| formula | space group | case | method | average volume per atom [Å³/atom] | measured |
|---|---|---|---|---|---|
| CrV2S6 | C2/m | - | rev-vdW-DF2 | 16.7 | - |
| NaAuF4 | P4/mmm | - | SG4 | 19.1 | NaAuF4 (I4/mcm): volume = 13.90 Å³/atom (diffraction) |
| In5As3S3 | Pmm2 | +2.4% biaxial strain in the (010) plane | r2SCAN | 29.7 | - |
| Al2PAs | #31 | +1.2% uniaxial strain along [010] | MACE-MPA-0 (machine-learned potential) | 22.2 | - |
| Mg3Nb6O11 | #164 | +1.5% biaxial strain in the (10-10) plane | HSE06 | 11.9 | unstrained Mg3Nb6O11 (P-3m1): volume = 11.80 Å³/atom (diffraction) |
| Ag3Be2F7 | I4/mmm | at 16 GPa | BEEF-vdW | 9.9 | - |
| CaPdGe | #14 | - | HSE06 | 20.7 | - |
| Pt2ZnGe2 | #164 | at 8 GPa | PET-MAD-S 1.6 (machine-learned potential) | 16.0 | - |
| Ti3Pt4Bi4 | #121 | -1% biaxial strain in the (100) plane | r2SCAN | 22.7 | - |
| Y4CoPtPd | P2/m | - | HSEsol+SOC | 22.0 | - |
| CuAsS2 | #160 | - | MACE-MPA-0 (machine-learned potential) | 21.8 | - |
| Hg4Zn4Se7Te | #156 | - | BLYP | 28.9 | - |
| MgSn5O6 | #99 | at 6 GPa | PET-MAD-S 1.6+D3(BJ) (machine-learned potential) | 14.9 | - |
| Nb4Ag3 | P6/mmm | - | PET-MAD-S 1.6 (machine-learned potential) | 17.6 | - |
| tantalum dioxide | #88 | - | r2SCAN+SOC | 11.7 | volume = 11.31 Å³/atom (diffraction) |
| monoclinic gallium(III) sulfide | #9 | - | HSE06 | 22.2 | volume = 21.34 Å³/atom (294 K, diffraction) |
| CSe | P213 | - | LDA | 17.6 | - |
| RuPd2NiSi4 | #6 | +1% uniaxial strain along [010] | PBEsol | 13.6 | - |
| W3MoO12 | #47 | +0.8% biaxial strain in the (010) plane | PET-MAD-S 1.6 (machine-learned potential) | 13.8 | - |
| Nb2MoAl | #123 | - | r2SCAN | 16.8 | - |
| YBiTe | #129 | - | r2SCANh | 29.7 | - |
| SnPt2S4Se2 | #156 | -0.75% biaxial strain in the (0001) plane | PET-MAD-S 1.6+D3(BJ) (machine-learned potential) | 20.6 | - |
| Sn2GeSeTe2 | #156 | -3% biaxial strain in the (0001) plane | HSE06 | 28.6 | - |
| Mn2Ge | P63/mmc | - | CHGNet 0.3.0 (machine-learned potential) | 13.0 | - |
| LiIn5S4Se4 | P-42m | +2% uniaxial strain along [110] | r2SCAN | 27.1 | - |
| Ir2BiAsS2 | #4 | - | HSE06 | 17.8 | - |
| MnAl12 | Im-3 | -1.5% uniaxial strain along [111] | MACE-MPA-0 (machine-learned potential) | 15.6 | - |
| BaSrZr2O6 | #51 | Pmma order with 67% unlike pairs | PBEsol | 14.2 | - |
| NaIrF6 | #166 | - | r2SCAN | 13.2 | - |
| Cu2InGa4 | C2/m | -1.5% biaxial strain in the (100) plane | PBEsol | 16.8 | - |
| Cs3TlF4 | R3m | - | SevenNet-l3i5 (machine-learned potential) | 28.5 | - |
| PtVGeSi | #99 | - | r2SCAN | 14.5 | - |